DFT results

- Nb3Co8Al (Pmmm): r2SCAN (remark: doubtful: the average over energy may be far from the value at the Fermi level itself, and can even change the other way) mean density of states in a window of roughly ±0.4 eV centred on EF 0.562 states/eV per atom
- FePd5, (010) film, about 11 Å thick, with Ni for the outermost Pd: r2SCAN work function φ 4.50 eV
- T′-La4Ni3O8, lead-on-nickel substitution (site 2 of 2), 1 of 6 replaced: HISS total magnetization of the cell 4 Bohr magnetons, largest atomic spin magnetic moment 0.892 Bohr magnetons
- TlPdF3 (Pm-3m), neutral thallium-site vacancy, cell size N_atoms = 40: LDA mean density of states in a window of roughly ±0.4 eV centred on EF 0.284 states/eV per atom
- AlB2-type MgB2, zirconium-on-magnesium substitution, x_Zr = 6.25%: N12 mean density of states in a window of roughly ±0.4 eV centred on EF 0.207 states/eV per atom
- Ir2CoAl3 (P4/mmm), neutral Ir vacancy, 24-atom cell: r2SCAN mean radial shift ⟨Δr⟩ of the defect's first neighbours (negative if inward) -0.027 Å, maximum atomic displacement in the host lattice 0.053 Å
- cubic SrFeO3: LDA mean density of states in a window of roughly ±0.4 eV centred on EF 0.259 states/eV per atom, degree of spin polarisation around EF -34.57 %, largest atomic spin magnetic moment 2.714 Bohr magnetons [expt.: ordered moment = 2.96 μB (cubic perovskite, single crystal, for Fe, 2 K, single-crystal neutron diffraction)]
- Au4Si (C2221): LDA mean density of states in a window of roughly ±0.2 eV centred on EF 0.107 states/eV per atom